Simulation summary

## CuI₃ in P-1, neutral v_{Cu}, periodic cell with 32 atoms
LDA results
mean density of states in a window of roughly ±0.4 eV centred on E_F: 0.692 states/eV per atom

## Ba₅SSe₄ in Immm, (100) slab, 9.2 Å thick layer
PBEsol+D3(BJ) results
ionisation energy: 3.99 eV

## Y3Sc3P2As3Sb in Cm
HISS+SOC results
mean density of states in a window of roughly ±0.4 eV centred on E_F: 0.068 states/eV per atom

## Ru3CuAl8 in Immm, (010) surface, 4.2 Å film
HSE results
remark: doubtful: it includes the strain energy of another functional's geometry
specific surface energy: 1.72 J/m2

## HfSnO4 in I-4m2, In substituting for Hf, 1 in 5
r²SCAN results
lattice parameter a: 3.987 angstrom
unit-cell edge length c: 10.54 angstrom
average nearest-neighbor distance at the 6-coordinate dopant site: 2.168 angstrom
relative variation of the volume per atom: 0.953 %

## Sr₂CuO₂Br in R-3m, (11-20) slab, 8.0 Å thick layer
GGA-PBEsol results
specific surface energy: 0.65 J/m2

## NbC (niobium carbide) in Amm2
GGA-PBEsol results
remark: doubtful: it relaxed to a cell whose proportions differ from the given one's by over 8%
mean density of states in a window of roughly ±0.4 eV centred on E_F: 0.750 states/eV per atom
shear modulus (VRH average): 106.0 GPa
isotropic Young's modulus in the Voigt–Reuss–Hill (VRH) scheme: 283.3 GPa
Voigt-Reuss-Hill Poisson ratio ν_VRH: 0.336
polycrystalline longitudinal sound velocity: 7.473 km/s
v_t (polycrystal): 3.714 km/s
lab value: NbC (B1, Fm-3m): shear modulus = 188 GPa (300 K); NbC (Fm-3m): Young's modulus = 580 GPa; NbC (cubic, Fm-3m): Poisson's ratio = 0.22 (293 K)

## BiSb3Se6 in P21/m, S substituting for Se (site 4 of 6), 1 in 24
r²SCAN results
lattice parameter a: 11.90 angstrom
cell length b: 4.054 angstrom
unit-cell edge length c: 12.64 angstrom
avg. dopant–NN distance: 2.449 angstrom
relative variation of the volume per atom: -0.607 %

## La₂RhCo₃As₄ in C222, Bi_{As} (site 1 of 3), substitution level 1/12
SCAN+rVV10 results
remark: doubtful: it includes the strain energy of another functional's geometry
energy of substitution: 2.16 eV

## MoRu6Al5 in Immm
HSE results
computed bandgap energy: 0.00 eV

## Heusler TaCo₂Al
r²SCAN results
net μ_spin per cell: 16 μ_B
maximum local spin moment: 1.171 μ_B
lab value: ordered moment = 0.75 μB (for Co)

## FeCoNi in Pnma
GGA-PBEsol results
average volume per atom: 10.6 Å3/atom